bismuth sulfate (Bi2(SO4)3) (space group C2/c) by r2SCAN meta-GGA => bulk over shear modulus 1.42, longitudinal sound speed 4.02 km/s, transverse sound speed 2.43 km/s, mean sound speed 2.68 km/s, Debye temperature 329 K, minimum lattice thermal conductivity 0.84 W/(m K)
Pt5CuSi (space group P4/mmm) by r2SCAN meta-GGA (remark: metallic, and in good metals electrons carry most of the heat) => bulk over shear modulus 3.07, longitudinal sound speed 4.43 km/s, transverse sound speed 2.11 km/s, mean sound speed 2.37 km/s, Debye temperature 287 K, minimum lattice thermal conductivity 0.79 W/(m K)
AuCr2Te4 (space group Fd-3m) by r2SCAN+rVV10 (remark: metallic, and in good metals electrons carry most of the heat) => bulk over shear modulus 3.87, longitudinal sound speed 3.49 km/s, transverse sound speed 1.53 km/s, mean sound speed 1.73 km/s, Debye temperature 173 K, minimum lattice thermal conductivity 0.41 W/(m K)
La5Ge2As (space group I4/mcm) by r2SCAN meta-GGA (remark: metallic, and in good metals electrons carry most of the heat) => bulk over shear modulus 1.73, longitudinal sound speed 3.46 km/s, transverse sound speed 1.98 km/s, mean sound speed 2.20 km/s, Debye temperature 214 K, minimum lattice thermal conductivity 0.44 W/(m K)
V4Mo3Al (space group P4/mmm) by r2SCAN meta-GGA (remark: metallic, and in good metals electrons carry most of the heat) => bulk over shear modulus 3.05, longitudinal sound speed 6.39 km/s, transverse sound speed 3.05 km/s, mean sound speed 3.43 km/s, Debye temperature 421 K, minimum lattice thermal conductivity 1.2 W/(m K)
Aurivillius-phase SrBi2Ta2O9 (space group Cmc21) by r2SCAN meta-GGA => bulk over shear modulus 1.26, longitudinal sound speed 4.54 km/s, transverse sound speed 2.82 km/s, mean sound speed 3.11 km/s, Debye temperature 385 K, minimum lattice thermal conductivity 0.98 W/(m K)
TaNb2Sb (space group Ama2) by r2SCAN meta-GGA (remark: metallic, and in good metals electrons carry most of the heat) => bulk over shear modulus 2.08, longitudinal sound speed 5.27 km/s, transverse sound speed 2.86 km/s, mean sound speed 3.19 km/s, Debye temperature 360 K, minimum lattice thermal conductivity 0.88 W/(m K)
sapphire (alumina) by r2SCAN meta-GGA => bulk over shear modulus 1.56, longitudinal sound speed 10.9 km/s, transverse sound speed 6.43 km/s, mean sound speed 7.13 km/s, Debye temperature 1040 K, minimum lattice thermal conductivity 3.2 W/(m K) [measured: longitudinal speed of sound 10.845 km/s (polycrystal, Lucalox), transverse speed of sound 6.373 km/s (polycrystal, 298 K, ultrasonic interferometry), Debye temperature 900 K (sapphire)]
ScZnSi (space group Pnma) by r2SCAN meta-GGA (remark: metallic, and in good metals electrons carry most of the heat) => bulk over shear modulus 1.57, longitudinal sound speed 6.38 km/s, transverse sound speed 3.74 km/s, mean sound speed 4.15 km/s, Debye temperature 485 K, minimum lattice thermal conductivity 1.2 W/(m K)
Cs2Na3TlO4 (space group P21/c) by r2SCAN meta-GGA => bulk over shear modulus 2.42, longitudinal sound speed 3.44 km/s, transverse sound speed 1.78 km/s, mean sound speed 1.99 km/s, Debye temperature 221 K, minimum lattice thermal conductivity 0.54 W/(m K)
Na2BaSi2O6 (space group P21) by r2SCAN meta-GGA => bulk over shear modulus 2.05, longitudinal sound speed 5.35 km/s, transverse sound speed 2.91 km/s, mean sound speed 3.25 km/s, Debye temperature 400 K, minimum lattice thermal conductivity 1.1 W/(m K)
Y4MgAu5 (space group P4/mmm) by r2SCAN meta-GGA (remark: metallic, and in good metals electrons carry most of the heat) => bulk over shear modulus 2.76, longitudinal sound speed 3.63 km/s, transverse sound speed 1.80 km/s, mean sound speed 2.02 km/s, Debye temperature 214 K, minimum lattice thermal conductivity 0.51 W/(m K)
ScZrCo (space group Cm) by r2SCAN meta-GGA (remark: metallic, and in good metals electrons carry most of the heat) => bulk over shear modulus 2.12, longitudinal sound speed 4.99 km/s, transverse sound speed 2.69 km/s, mean sound speed 3.00 km/s, Debye temperature 335 K, minimum lattice thermal conductivity 0.81 W/(m K)
Sc6AsSe3S2 (space group C2/m) by r2SCAN meta-GGA (remark: metallic, and in good metals electrons carry most of the heat) => bulk over shear modulus 1.71, longitudinal sound speed 5.99 km/s, transverse sound speed 3.44 km/s, mean sound speed 3.82 km/s, Debye temperature 422 K, minimum lattice thermal conductivity 0.99 W/(m K)
Ca2Pt2O7 (space group Fd-3m) by r2SCAN meta-GGA (remark: metallic, and in good metals electrons carry most of the heat) => bulk over shear modulus 2.23, longitudinal sound speed 5.99 km/s, transverse sound speed 3.17 km/s, mean sound speed 3.54 km/s, Debye temperature 459 K, minimum lattice thermal conductivity 1.3 W/(m K)
Sc2RuZnC (space group P4/mmm) by r2SCAN meta-GGA (remark: metallic, and in good metals electrons carry most of the heat) => bulk over shear modulus 1.69, longitudinal sound speed 6.64 km/s, transverse sound speed 3.82 km/s, mean sound speed 4.24 km/s, Debye temperature 502 K, minimum lattice thermal conductivity 1.3 W/(m K)
Y4NiAl12 (space group Im-3m) by r2SCAN meta-GGA (remark: metallic, and in good metals electrons carry most of the heat) => bulk over shear modulus 1.22, longitudinal sound speed 6.84 km/s, transverse sound speed 4.28 km/s, mean sound speed 4.71 km/s, Debye temperature 531 K, minimum lattice thermal conductivity 1.2 W/(m K)
BaHfZn4 (space group P6/mmm) by r2SCAN meta-GGA (remark: metallic, and in good metals electrons carry most of the heat) => bulk over shear modulus 1.90, longitudinal sound speed 3.82 km/s, transverse sound speed 2.12 km/s, mean sound speed 2.37 km/s, Debye temperature 252 K, minimum lattice thermal conductivity 0.57 W/(m K)
InAsO4 (space group I41/amd) by r2SCAN meta-GGA => bulk over shear modulus 2.50, longitudinal sound speed 6.33 km/s, transverse sound speed 3.23 km/s, mean sound speed 3.62 km/s, Debye temperature 470 K, minimum lattice thermal conductivity 1.4 W/(m K)
CaY2In2 (space group P4/mbm) by r2SCAN meta-GGA (remark: metallic, and in good metals electrons carry most of the heat) => bulk over shear modulus 1.80, longitudinal sound speed 4.23 km/s, transverse sound speed 2.39 km/s, mean sound speed 2.66 km/s, Debye temperature 256 K, minimum lattice thermal conductivity 0.53 W/(m K)
Ba4TiP4 (space group P42/nmc) by r2SCAN+rVV10 => bulk over shear modulus 2.35, longitudinal sound speed 4.07 km/s, transverse sound speed 2.12 km/s, mean sound speed 2.37 km/s, Debye temperature 223 K, minimum lattice thermal conductivity 0.46 W/(m K)
Ag3CoF6 (space group P21/c) by r2SCAN+U => bulk over shear modulus 7.07, longitudinal sound speed 3.52 km/s, transverse sound speed 1.21 km/s, mean sound speed 1.38 km/s, Debye temperature 172 K, minimum lattice thermal conductivity 0.58 W/(m K)
Ba2NbO3N (space group Immm) by r2SCAN meta-GGA => bulk over shear modulus 1.95, longitudinal sound speed 5.67 km/s, transverse sound speed 3.13 km/s, mean sound speed 3.48 km/s, Debye temperature 410 K, minimum lattice thermal conductivity 1.0 W/(m K)
Zr2RuRh (space group P4/mmm) by r2SCAN meta-GGA (remark: metallic, and in good metals electrons carry most of the heat) => bulk over shear modulus 3.39, longitudinal sound speed 5.27 km/s, transverse sound speed 2.43 km/s, mean sound speed 2.73 km/s, Debye temperature 314 K, minimum lattice thermal conductivity 0.84 W/(m K)
lithiowodginite (LiTa3O8) by r2SCAN meta-GGA => bulk over shear modulus 1.73, longitudinal sound speed 5.09 km/s, transverse sound speed 2.91 km/s, mean sound speed 3.23 km/s, Debye temperature 427 K, minimum lattice thermal conductivity 1.2 W/(m K)
Mg6Ni5Rh (space group Cmmm) by r2SCAN meta-GGA (remark: metallic, and in good metals electrons carry most of the heat) => bulk over shear modulus 1.95, longitudinal sound speed 5.63 km/s, transverse sound speed 3.11 km/s, mean sound speed 3.46 km/s, Debye temperature 429 K, minimum lattice thermal conductivity 1.1 W/(m K)
YIrGe (space group Pnma) by r2SCAN meta-GGA (remark: metallic, and in good metals electrons carry most of the heat) => bulk over shear modulus 2.01, longitudinal sound speed 4.79 km/s, transverse sound speed 2.62 km/s, mean sound speed 2.92 km/s, Debye temperature 327 K, minimum lattice thermal conductivity 0.79 W/(m K)
SrPtGa2 (space group Cmcm) by r2SCAN meta-GGA (remark: metallic, and in good metals electrons carry most of the heat) => bulk over shear modulus 2.63, longitudinal sound speed 3.79 km/s, transverse sound speed 1.90 km/s, mean sound speed 2.14 km/s, Debye temperature 228 K, minimum lattice thermal conductivity 0.54 W/(m K)
C6H8N10O10 (space group P-1) by r2SCAN+rVV10 => bulk over shear modulus 1.96, longitudinal sound speed 4.51 km/s, transverse sound speed 2.48 km/s, mean sound speed 2.77 km/s, Debye temperature 387 K, minimum lattice thermal conductivity 1.2 W/(m K)
CaPt2GaSi (space group P4/nmm) by r2SCAN meta-GGA (remark: metallic, and in good metals electrons carry most of the heat) => bulk over shear modulus 6.83, longitudinal sound speed 3.93 km/s, transverse sound speed 1.38 km/s, mean sound speed 1.56 km/s, Debye temperature 178 K, minimum lattice thermal conductivity 0.54 W/(m K)
TiV2W5 (space group I4/mmm) by r2SCAN meta-GGA (remark: metallic, and in good metals electrons carry most of the heat) => bulk over shear modulus 3.78, longitudinal sound speed 4.88 km/s, transverse sound speed 2.16 km/s, mean sound speed 2.44 km/s, Debye temperature 293 K, minimum lattice thermal conductivity 0.84 W/(m K)
VPt6Au (space group P4/mmm) by r2SCAN meta-GGA (remark: metallic, and in good metals electrons carry most of the heat) => bulk over shear modulus 3.20, longitudinal sound speed 4.23 km/s, transverse sound speed 1.99 km/s, mean sound speed 2.24 km/s, Debye temperature 269 K, minimum lattice thermal conductivity 0.74 W/(m K)